Simulation summary

| formula | symmetry | system | expt. | functional | remark | result |
|---|---|---|---|---|---|---|
| monoclinic barium bismuthate | C2/m | +3% uniaxial strain along [001] | unstrained BaBiO3 (C2/m): volume = 16.35 Å³/atom (diffraction) | HSE06 | - | average volume per atom 16.6 Å³/atom |
| Na2BrI | - | sheet | - | HSEsol | doubtful | ionization potential 6.98 eV |
| Sr4RhAg3 | R-3m | on the lattice of Ca4RhAg3 | - | PBEsol | - | bulk elastic modulus 74 GPa |
| LaMn3O4 | Pm-3n | - | - | HSEsol | - | calculated bandgap energy 0.00 eV |
| hexagonal Mn3Sn | P63/mmc | - | C13 = 18.1 GPa (hexagonal kagome, antiferromagnetic, single crystal, 300 K, resonant ultrasound spectroscopy), C33 = 165.3 GPa (hexagonal kagome, antiferromagnetic, single crystal, 300 K, resonant ultrasound spectroscopy), C44 = 52 GPa (hexagonal kagome, antiferromagnetic, single crystal, 300 K, resonant ultrasound spectroscopy), ordered moment = 3 μB (hexagonal, AB-stacked breathing kagome, for Mn, neutron diffraction) | r²SCAN | - | stiffness matrix element C13 25.19 GPa; stiffness matrix element C33 150.9 GPa; stiffness matrix element C44 60.87 GPa; largest single-site spin moment (m_max) 3.831 Bohr magnetons; Voigt-Reuss-Hill Poisson ratio ν_VRH 0.143; longitudinal wave velocity of the polycrystalline aggregate 4.284 km s⁻¹ |
| Rh7Ag | Fm-3m | - | - | PET-OMAD-S (machine-learned potential) | - | bulk elastic modulus 268 GPa |
| Ir3Si | I4/mcm | -1% biaxial strain in the (110) plane | - | PET-MAD-S 1.6 (machine-learned potential) | - | strain-induced change in total energy 4.642 meV atom⁻¹; average of the two in-plane principal stresses (tension taken as positive) -5.495 GPa |
| PuTl3 | Pm-3m | - | PuTl3 (disordered Mg type, P63/mmc): density = 12.4 g/cm³ (from X-ray cell) | PBEsol | - | crystallographic density D_x 13.84 g/cm^3; mean nearest-neighbor separation 3.313 Å; lattice parameter a 4.685 Å; mean distance d_avg of the 12 nearest atoms from the Tl site 3.313 Å |
| Hf4CoNi3Ge4 | I-42m | -1% biaxial strain in the (001) plane | - | PET-OMat-S (machine-learned potential) | - | average volume per atom 15.5 Å³/atom |
| CoCuO4 | I41md | - | - | r²SCAN | - | formation energy -0.65 eV/atom |
| Mg4GaPb | Imma | - | - | r²SCAN | - | average volume per atom 24.4 Å³/atom |
| C6H7N3OS | P21/c | at 3 GPa | - | HSE06+D3 | - | longest O bond length in the first coordination shell 1.252 Å; relative volume change -14.84 % |
| MgTe | P42/mnm | +0.5% uniaxial strain along [100] | unstrained MgTe (P63mc): volume = 32.42 Å³/atom (diffraction) | r²SCAN | - | average volume per atom 35.1 Å³/atom |
| 1T-tantalum disulfide | P-3m1 | -2.25% uniaxial strain along [11-20] | - | rSCAN | - | DOS near E_F (about ±0.2 eV) 0.503 states/eV per atom; average band velocity magnitude at E_F 5.259 10⁵ m/s |
| CuAuBiSn2 | P3m1 | - | - | LDA | - | bulk elastic modulus 77 GPa |
| ScHfTaO6 | P-31c | - | - | EV93 | - | calculated direct band gap 4.047 eV |